Calculated properties

Formula; Symmetry; Method; Volume per atom [Å^3/atom]; measured
GeAsSe; C2/m; r2SCAN+D4; 28; GeAsSe (Pnna): volume 24.94 Å³/atom (diffraction)
CdMg2Li; Fm-3m; r²SCAN; 20; -
AgBr; Cmmm; r²SCAN; 24; AgBr (Fm-3m): volume 24.07 Å³/atom (diffraction)
CdCl2; R-3m; r2SCAN+D4; 25; volume 24.94 Å³/atom (diffraction)
Li4Mg2AlSi; P3m1; r²SCAN; 18; -
NbAgBr6; R-3; r2SCAN+rVV10; 28; -
PbRb2Br6; I4/m; r2SCAN+rVV10; 34; -
Na3SbTe4; I-43m; r2SCAN+rVV10; 32; -
Hf3Au2BeAl3; P-62m; r²SCAN; 17; -
SnCsP; P3m1; optB88-vdW; 34; -
CsAl2S3Br; C2; r2SCAN+rVV10; 31; -
LiCdP; P63mc; r²SCAN; 19; -